Simulation summary

When CBrAs (space group R3m, No. 160) is calculated with LDA, the volume is 25.1 Å³ per atom. When Li₄SiGeS₆ (space group Cm, No. 8) is calculated with vdW-DF-cx, the volume is 20.0 Å³ per atom. When CdIrSn₂ intermetallic (space group Cmcm, No. 63) is calculated with r2SCAN, the volume is 21.0 Å³ per atom. When CsCl-type TiRu (-1.5% uniaxial strain along [111]) is calculated with HSE06, the volume is 14.1 Å³ per atom. In the lab, unstrained TiRu (Pm-3m) shows a volume of 14.47 Å³/atom (diffraction). We ran PBEsol on Nb₂Mo₅W₅ intermetallic (space group P2/c, No. 13) (+0.5% biaxial strain in the (001) plane) and found that its volume is 15.9 Å³ per atom. When C₂₆H₈I₂F₁₄N₂O₄ (space group P1̄, No. 2) is calculated with r2SCAN+D3(BJ), the volume is 11.7 Å³ per atom. We ran SevenNet-0 (machine-learned potential) on MgTaRu2 (space group P4/mmm) and found that its volume is 15.9 Å³ per atom. When CsK₂AsO₄ (space group I4̄2m, No. 121) is calculated with PBEsol, the volume is 19.9 Å³ per atom. We ran HSE06 on Ag5Sn3 (space group C2/m) and found that its volume is 20.8 Å³ per atom. We ran PET-MAD-S 1.6 (machine-learned potential) on strontium zinc hydride (Sr₂ZnH₆) (space group I4/mmm, No. 139) and found that its volume is 11.8 Å³ per atom. We ran r2SCAN+D3(BJ) on C₃H₆N₈ (space group P1̄, No. 2) (at 1 GPa) and found that its volume is 8.0 Å³ per atom. As measured, C3H6N8 (P-1) at ambient pressure has a volume of 8.57 Å³/atom (150 K, diffraction). We ran SevenNet-0 (machine-learned potential) on cobalt distannide (space group I4/mcm, No. 140) (+2% uniaxial strain along [100]) and found that its volume is 18.7 Å³ per atom. Experimentally, unstrained CoSn2 (I4/mcm) has a volume of 18.42 Å³/atom (diffraction).